Calculated properties

formula  space group  case  experiment  method  remark  result
CaYTe2  P6_3/mmc, no. 194  -  -  r2SCAN+rVV10  -  crystal density 5.26 g/cm3; E_hull (compound itself excluded from the hull) 60 meV per atom; cohesion energy 4.58 eV atom⁻¹; electronic DOS g(EF) 0.31 per eV per atom
CoSbO3  P2_1, no. 4  -  -  r2SCAN+U+rVV10  -  volume 11.8 Å³/atom
Sr3Mn2Sb2Te2  R-3m, no. 166  -  -  r2SCAN+rVV10  -  volume 31.9 Å³/atom
MgAuO2(NO3)  Pbca, no. 61  spin-unpolarized  -  r2SCAN+rVV10  -  calculated smallest direct gap 2.20 eV
Mn4Pd3Pt  I4/mmm, no. 139  -  -  r2SCAN meta-GGA  -  magnetic moment 0.00 μ_B/atom
LaRhB  Pmma, no. 51  -  -  r2SCAN meta-GGA  -  crystal density 7.67 g/cm3; E_hull (compound itself excluded from the hull) 68 meV per atom; cohesion energy 5.87 eV atom⁻¹; electronic DOS g(EF) 0.32 per eV per atom
MnGeTeO6  P6322  -  -  r2SCAN+U+rVV10  -  volume 11.5 Å³/atom
Bi2NiHfO6  Pc, no. 7  -  -  r2SCAN+U+rVV10  -  max. atomic moment 1.68 μ_B; magnetization 0.00 T; energy of the lowest non-ferromagnetic order relative to the ferromagnetic state -40 meV per magnetic atom
ScPtGe2As5  P2_1/m, no. 11  -  -  r2SCAN+rVV10  -  enthalpy of formation -0.36 eV atom⁻¹
lithium iron fluorosulphate  C2/c, no. 15  -  -  r2SCAN+U  -  volume 11.0 Å³/atom
Rb3S2F  R-3c, no. 167  -  -  HSE06 hybrid DFT  -  calculated energy band gap 3.02 eV
ErFeC  P42/mmc  (101) surface  -  r2SCAN meta-GGA  -  electron work function 3.07 eV
Sr2FeAuS4  Pmc21  -  -  r2SCAN meta-GGA  -  volume 24.0 Å³/atom
FeCo7  P-6m2, no. 187  -  -  r2SCAN with spin-orbit coupling in second variation  -  r2SCAN m_orb at the site with the largest local moment 0.060 μ_B
LiFeSi2O6  C2, no. 5  -  -  r2SCAN+U  -  max. atomic moment 3.83 μ_B; magnetization 0.00 T; energy of the lowest non-ferromagnetic order relative to the ferromagnetic state -3 meV per magnetic atom
Lu2ScCr6N9  R-3  -  -  HSE06 hybrid DFT  -  calculated energy band gap 2.19 eV
CrRuSi2  P2_1, no. 4  -  -  r2SCAN meta-GGA  -  magnetic moment 0.00 μ_B/atom
Mg3MnScN4  P2/m  -  -  r2SCAN meta-GGA  -  max. atomic moment 3.16 μ_B; magnetization 0.00 T; energy of the lowest non-ferromagnetic order relative to the ferromagnetic state -312 meV per magnetic atom
alpha-cobalt(II) pyrophosphate  -  -  -  r2SCAN+U  -  shear modulus G 56 GPa; Young's modulus 146 GPa
Cu2RuTe3  Cm, no. 8  -  -  r2SCAN+rVV10  -  volume 20.5 Å³/atom
Ca3MoO5  C2/m  -  -  HSE06 hybrid DFT  -  calculated smallest direct gap 1.74 eV; crystal density 4.11 g/cm3
ZnAlCrO4  Imma, no. 74  -  -  derived from the RPA on the spins' coupling (on r2SCAN+U's orbitals)  -  RPA energy of the ferromagnetic state relative to the most stable antiparallel order 16 meV per magnetic atom
BiRh3S6  P212121  -  -  r2SCAN+rVV10  without spin-orbit coupling  calculated energy band gap 0.09 eV
GaNb4S8  F-43m, no. 216  -  -  r2SCAN meta-GGA  -  enthalpy of formation -1.20 eV atom⁻¹
Nb2Fe  P4_2/mnm, no. 136  double counting: fixed, bands: r2scan, kelvin: 600  -  r2SCAN+DMFT at 600 K with a fixed double counting  -  proportion of states on the magnetic ions at the poorer edge of the DMFT band gap, defined as 0 if the gap is absent or set by a broad band 0.00 %
NaCdInSb2  P2/m, no. 10  (0 0 1) facet  -  r2SCAN+rVV10  -  electron work function 2.86 eV
LaMgSi2  Cmmm  -  -  derived from the RPA on the volume (on r2SCAN's orbitals)  -  RPA mass density 4.28 g/cm3
SrGe2  P-3m1  -  volume 25.11 Å³/atom (diffraction)  r2SCAN+rVV10  -  volume 25.0 Å³/atom
BeB2O4  I-4, no. 82  -  -  r2SCAN meta-GGA  -  crystal density 3.25 g/cm3; E_hull (compound itself excluded from the hull) 62 meV per atom; cohesion energy 6.58 eV atom⁻¹
CaMoO3  Cmcm, no. 63  -  -  r2SCAN+U  -  B0 112 GPa
PtAu2ZrO5  Pm, no. 6  -  -  r2SCAN meta-GGA  -  magnetic moment 0.01 μ_B/atom
Mg2CoSe3  Pmn2_1, no. 31  -  -  r2SCAN+rVV10  -  enthalpy of formation -1.06 eV atom⁻¹